1. SbS (space group C2/c, monoclinic): r²SCAN+rVV10 ΔE$_{f}$ -0.24 eV/atom
2. Cr$_{46}$Rh$_{7}$Al$_{6}$ (space group I4/mmm, tetragonal): r2SCAN ΔE$_{f}$ -0.19 eV/atom
3. ordered In$_{0.2}$Ga$_{0.8}$Sb (space group Cmc2$_{1}$, orthorhombic): HSE06 ΔE$_{f}$ -0.23 eV/atom
4. cubic perovskite LaAlO$_{3}$: r²SCAN+rVV10 ΔE$_{f}$ -3.71 eV/atom; vs experiment: La2Al2O6 (R-3c): formation enthalpy = -3588 kJ/mol (298 K)
5. Zr$_{2}$TiVN$_{4}$ (space group R-3m, rhombohedral): r2SCAN ΔE$_{f}$ -1.73 eV/atom
6. HfMo$_{6}$S$_{14}$Cl$_{12}$ (space group R-3m, rhombohedral): r²SCAN+D4 ΔE$_{f}$ -1.06 eV/atom
7. Pd$_{5}$Au$_{4}$Sn (space group P4/m, tetragonal): r2SCAN ΔE$_{f}$ -0.25 eV/atom
8. SmF3 (space group Pnma): r2SCAN ΔE$_{f}$ -4.49 eV/atom; vs experiment: formation enthalpy = -1669 kJ/mol (298.15 K, calorimetry)
9. ordered Sc$_{0.25}$Al$_{0.75}$N (space group Amm2, orthorhombic): HSE06 ΔE$_{f}$ -1.45 eV/atom
10. Na3Al2V3O12 (space group Ia-3d): PBEsol ΔE$_{f}$ -2.54 eV/atom
11. NaCuTe (space group I4$_{1}$md, tetragonal): r2SCAN ΔE$_{f}$ -0.55 eV/atom
12. Cs$_{4}$AsF$_{3}$ (space group Cmcm, orthorhombic): r²SCAN+rVV10 ΔE$_{f}$ -2.29 eV/atom
13. Rb$_{2}$CaCdF$_{6}$ (space group Pmc2$_{1}$, orthorhombic): r2SCAN ΔE$_{f}$ -3.22 eV/atom
14. Fe6RuRh (space group Pmma): r2SCAN ΔE$_{f}$ 0.00 eV/atom
15. ScAl$_{3}$C$_{3}$ (space group R3m, rhombohedral): r2SCAN ΔE$_{f}$ -0.47 eV/atom
16. Ba2AgBiO6 (space group Fm-3m): r²SCAN+rVV10 ΔE$_{f}$ -1.73 eV/atom
17. KNaCaTaAs3 (space group Pnma): r2SCAN ΔE$_{f}$ -0.76 eV/atom
18. Ni$_{2}$CoO$_{6}$ (space group Pnnm, orthorhombic): r2SCAN ΔE$_{f}$ -0.89 eV/atom
19. V$_{3}$GaSi$_{5}$ (space group P3$_{1}$21, trigonal): r2SCAN ΔE$_{f}$ -0.40 eV/atom
20. Ti$_{2}$Ta$_{3}$W$_{2}$N$_{8}$ (space group P-6m2, hexagonal): r2SCAN ΔE$_{f}$ -1.10 eV/atom
21. Fe3B2 (space group P4/mbm): r2SCAN ΔE$_{f}$ -0.26 eV/atom
22. ordered Hg$_{0.125}$Cd$_{0.875}$Te (space group F-43m, cubic): r²SCAN+rVV10 ΔE$_{f}$ -0.47 eV/atom
23. Ti$_{2}$VMo$_{2}$Tc$_{2}$ (space group R-3m, rhombohedral): r2SCAN ΔE$_{f}$ -0.37 eV/atom
24. Ca$_{2}$SnS$_{4}$ (space group Pnma, orthorhombic): r²SCAN+rVV10 ΔE$_{f}$ -1.62 eV/atom